Calculated properties

## RbScSiO4 (space group P6_3)
PBE results
theoretical lowest direct bandgap: 4.335 eV

## GeTeO4 (space group Cmmm)
RPBE results
theoretical lowest direct bandgap: 1.661 eV

## HfO2 (space group P42/nmc), at 5 GPa
GW (G0W0 from PBE) results
theoretical lowest direct bandgap: 6.221 eV
measured: HfO2 (monoclinic, P21/c) at ambient pressure: smallest direct gap 5.61 eV (powder, 300 K, diffuse reflectance)

## Ga2PN (space group P-4m2), under 8 GPa pressure
HSE06+D3(BJ)-ATM results
theoretical lowest direct bandgap: 0.362 eV

## tetragonal perovskite SrTaNO2
HSE06+D3(BJ) results
theoretical lowest direct bandgap: 2.101 eV
measured: optical gap 2.1 eV (powder, diffuse reflectance onset)

## MgSn3O4 (space group P4mm)
rev-vdW-DF2 results
theoretical lowest direct bandgap: 1.822 eV

## Al3As2Sb (space group P3m1), -4.5% equibiaxial strain in (11-20), other strain components zero
GW (G0W0 from PBE) results
theoretical lowest direct bandgap: 1.596 eV

## palmierite-type Ba3Nb2O8 (space group R-3m)
HSE06@PBE results
theoretical lowest direct bandgap: 6.236 eV

## ScSbSeTe2, sheet, -0.5% uniaxial strain along a shortest lattice vector
LDA results
theoretical lowest direct bandgap: 0.799 eV

## otavite (CdCO3) (space group R-3c), +1.5% biaxial strain parallel to (0001)
PBEsol results
theoretical lowest direct bandgap: 3.617 eV

## BiOBr (space group Pnma), +0.75% biaxial strain in the (001) plane
rVV10 results
theoretical lowest direct bandgap: 2.801 eV
measured: unstrained BiOBr (P4/nmm): smallest direct gap 3.0 eV (293 K, optical absorption)

## wurtzite InAs (space group P6_3mc), under 3 GPa pressure
HSE06 results
theoretical lowest direct bandgap: 0.494 eV
measured: InAs (wurtzite, P63mc): band gap 0.48 eV (nanostructure, 10 K, polarized photocurrent spectroscopy)

## ordered AlP0.5Sb0.5 (space group P-4m2), uniaxial strain ε = -1.2% along [100]
GW (G0W0 from PBE) results
theoretical lowest direct bandgap: 1.173 eV

## SrCd2As2 (space group P-3m1)
HSE06 results
theoretical lowest direct bandgap: 1.010 eV

## CsRbFCl (space group P4mm), uniaxial [110] strain of +1.5%, laterally clamped
HSE06@PBE results
theoretical lowest direct bandgap: 6.231 eV

## WTe2, sheet, +0.5% biaxial strain in its plane
HSEsol results
remark: doubtful: the step to a band edge, which was taken from another method's bands, may not hold here
theoretical lowest direct bandgap: 1.673 eV

## CuPt-ordered InGaP2 (space group R3m), at 0.5 GPa
PBEsol results
theoretical lowest direct bandgap: 0.689 eV
measured: InGaP2 (CuPt-ordered, R3m) at ambient pressure: band gap 1.8 eV (298 K, spontaneously ordered sample, approximate value)

## cubic SrTiO3 (space group Pm-3m), -1.2% biaxial strain in the (110) plane
HSEsol results
theoretical lowest direct bandgap: 3.447 eV
measured: unstrained SrTiO3 (perovskite, Pm-3m): smallest direct gap 3.75 eV (ellipsometry)

## ordered Sn0.2Si0.8C (space group P3m1)
PBE0@PBE results
theoretical lowest direct bandgap: 4.033 eV

## Al2TaNbO8 (space group Cm), +3.6% equibiaxial strain in (001), other strain components zero
PBEsol results
theoretical lowest direct bandgap: 3.715 eV

## CsLaHf2O6 (space group P4/mmm)
HSE06@PBE results
theoretical lowest direct bandgap: 5.198 eV

## PbSiC2 (space group P3m1)
r²SCAN results
theoretical lowest direct bandgap: 0.528 eV

## SnSi2C3 (space group P6_3mc)
r²SCAN results
theoretical lowest direct bandgap: 2.833 eV

## GaAl3AsSb3 (space group Cm), -1% biaxial strain parallel to (100)
HSE06@PBE results
theoretical lowest direct bandgap: 1.142 eV